With PBEsol, we obtain for neutral Ba_Ga (site 2 of 5) in tetragonal ordered BaIn0.5Ga3.5 (No. 115) (30-atom cell, μ_i = μ_i(pure element)) a formation energy of 1.62 eV.

Calculations on Ti substituting for Ni in CuAl2-type Ta2Ni (I4/mcm) (1 in 8) with HSE06 yield a substitution energy of 1.84 eV.

With HSE06, we obtain for a neutral C interstitial in AgCu9 (Cmmm) (50-atom cell) a DOS near E_F (about ±0.4 eV) of 0.218 states/eV per atom.

Calculations on a (0001)-oriented film of CoCu4 (~10 Å slab cut parallel to the {111} planes of the cubic parent structure) with WC yield a calculated band gap E_g of 0.00 eV.

Calculations on tetragonal Nb5Pd2 (No. 139) with PBEsol yield a B_0 of 195 GPa.

With HSE06, we obtain for monoclinic In5AlP4As2 (No. 6) a calculated largest spacing between adjacent energy levels near the Fermi level of 1.315 eV and a calculated highest occupied to lowest unoccupied eigenvalue gap of 1.315 eV.

In the lab, bulk Pb4SnSe4Te (alloy, Fm-3m) shows a band gap of 0.14 eV (300 K, handbook value). Calculations on the rhombohedral Pb4SnSe4Te(11-20) surface (No. 166) (4.3 Å thick) with HSE06 yield a calculated band gap E_g of 1.91 eV.

Calculations on neutral O_i in orthorhombic BaZnO2 (No. 63) (32-atom simulation cell) with r2SCAN yield a calculated largest spacing between adjacent energy levels near the Fermi level of 2.983 eV and a calculated highest occupied to lowest unoccupied eigenvalue gap of 2.983 eV.

With PBEsol, we obtain for Si substituting for Ni in hcp Ni (P63/mmc) (1 in 36) (remark: doubtful) a net spin magnetic moment per cell of 20.12 Bohr magnetons.

Calculations on W_Mo in tetragonal VMoO5 (No. 85) (1 out of 4) with LDA+U (remark: doubtful) yield a net spin magnetic moment per cell of 4.002 Bohr magnetons.

With r2SCAN+rVV10, we obtain for trigonal YAgAl (No. 157) a DOS near E_F (about ±0.4 eV) of 0.539 states/eV per atom.

Calculations on MgHg2Te3 (Imm2) with HSEsol yield a calculated largest spacing between adjacent energy levels near the Fermi level of 0.905 eV and a calculated highest occupied to lowest unoccupied eigenvalue gap of 0.905 eV.